When Ag substituting for Ge in α-cristobalite GeO2 [P41212] (1 in 8) is calculated with DD-PBE0, the calculated highest occupied to lowest unoccupied eigenvalue gap is 2.329 eV, the total magnetic moment per cell is 1 μ_B and the highest spin magnetic moment among all atomic sites is 0.416 μ_B.

We ran BEEF-vdW on a neutral Nb vacancy in NbRu2Fe [P4/mmm] (pure-element reservoirs, 32-atom supercell) (remark: doubtful: it includes the strain energy of another functional's geometry) and found that its defect formation enthalpy ΔHf is 2.72 eV.

We ran HSE06+D3 on AlGa3Te2Se2 [P1] and found that its V/N is 28.1 A^3/atom.

When MgTaRuIr [F-43m] is calculated with DFT-PBEsol, the lowest ω_opt(Γ) (< 0 if imaginary) is 155.6 cm⁻¹.

When SnBr2 [Pnma] is calculated with r²SCAN+rVV10, the calculated max. energy gap near EF is 2.703 eV and the calculated highest occupied to lowest unoccupied eigenvalue gap is 2.703 eV. Measurements on it find a band gap of 3.4 eV (powder, 300 K, diffuse reflectance).

When a neutral Co-on-Cr antisite in CrCo2Zn2 [I4/mmm] (25-atom cell) is calculated with DFT-r2SCAN, the D(E) averaged from about 0.4 eV below to about 0.4 eV above EF is 0.734 states/eV per atom.

We ran rVV10 on a Se-on-Sb substitution (next to 4 Ga) in Ga3AlPSb3 [Amm2] (1 of 12 replaced) (remark: doubtful: it includes the strain energy of another functional's geometry) and found that its energy of substitution is -0.48 eV.

We ran DFT-HSE06 on a (100)-oriented Pt2Ni2Cu5Al surface [C2] (8.4 Å thin film) and found that its D(E) averaged from about 0.2 eV below to about 0.2 eV above EF is 0.335 states/eV per atom.

We ran DFT-r2SCAN on a neutral Mn vacancy (next to 4 Co and 8 Ni) in Mn2CoNi5 [P4/mmm] (32-site supercell) and found that its D(E) averaged from about 0.4 eV below to about 0.4 eV above EF is 0.694 states/eV per atom, its spin polarization near EF is -45.43 %, its total magnetic moment per cell is 46.14 μ_B and its highest spin magnetic moment among all atomic sites is 3.703 μ_B.

When Cd substituting for Au in Au2Sn3 [R-3c] (1 in 12) is calculated with DFT-r2SCAN, the lattice constant a is 7.325 Å, the c lattice constant is 16.31 Å, the ⟨dNN⟩ (dopant site, 7-fold coordination) is 2.939 Å and the lattice volume change on a per-atom basis is 1.178 %.

We ran DFT-r2SCAN on Ca3PtGa3Sn2 [P-62m] and found that its D(E) averaged from about 0.2 eV below to about 0.2 eV above EF is 0.292 states/eV per atom.

When NaLaTl2I6 [R3] is calculated with mBEEF, the ΔEf is -1.37 eV atom⁻¹.

We ran DFT-HSE06 on a (100)-oriented RuIr2Cu2Al4 surface [I-4m2] (4.0 Å thin film) and found that its EA is 4.28 eV.

We ran MS1 on the (001) surface of Sn2Se3 [Pnma] (14.3 Å film) and found that its ionisation energy is 5.21 eV.

When Sr2CaMoN4 [Pmn21] is calculated with DFT-HSE06, the calculated max. energy gap near EF is 3.122 eV and the calculated highest occupied to lowest unoccupied eigenvalue gap is 3.122 eV.

When HoSI [Pmmn] is calculated with DFT (LDA), the highest spin magnetic moment among all atomic sites is 3.978 μ_B.

We ran DFT-r2SCAN on a Fe-on-Al substitution in Nb4AlC3 MAX phase (Fe doping level: 25%) and found that its lattice constant a is 3.141 Å, its c lattice constant is 24.19 Å, its ⟨dNN⟩ (dopant site, 12-fold coordination) is 2.977 Å and its lattice volume change on a per-atom basis is -0.442 %.

When a neutral Co vacancy in CoPt3Cu2 [Pmm2] (pure-element reservoirs, 36-atom supercell) is calculated with DFT-HSE06 (remark: doubtful: it includes the strain energy of another functional's geometry), the defect formation enthalpy ΔHf is 1.63 eV.

We ran r²SCAN-L on an O-on-N substitution (site 2 of 4) in Ta3Nb4C3N4 [P3m1] (O doping level: 25%) and found that its D(E) averaged from about 0.4 eV below to about 0.4 eV above EF is 0.373 states/eV per atom.

When a Sn-on-Ca substitution in CaO (1 of 16 replaced) is calculated with DFT-r2SCAN, the calculated max. energy gap near EF is 2.261 eV and the calculated highest occupied to lowest unoccupied eigenvalue gap is 2.261 eV. In experiments on undoped CaO (Fm-3m), the band gap is 7.0 eV.

We ran DFT-r2SCAN on BaNiGa2 [Cmcm] and found that its D(E) averaged from about 0.4 eV below to about 0.4 eV above EF is 0.540 states/eV per atom.

We ran DFT-HSE06 on a Ga-on-Si substitution (site 1 of 3) in TiCo6Si6 [P-31m] (1 of 18 replaced) (remark: doubtful) and found that its energy of substitution is 1.09 eV.

We ran DFT-r2SCAN on HfGeN2O [Cc] and found that its lattice constant a is 10.18 Å, its b is 6.181 Å, its c lattice constant is 5.404 Å, its ρ is 5.763 g cm⁻³, its mean distance to the closest neighbouring atom is 1.824 Å and its conventional unit cell angle β is 90.51 °.

We ran DFT-PBEsol on a neutral Br vacancy in MgMnBi2S4Br2 [C2/m] (30-atom cell) (remark: not the ground state; doubtful: the moment doesn't fit the electron count, so bands are partly filled on this k-mesh) and found that its calculated max. energy gap near EF is 0.430 eV and its calculated highest occupied to lowest unoccupied eigenvalue gap is 0.000 eV.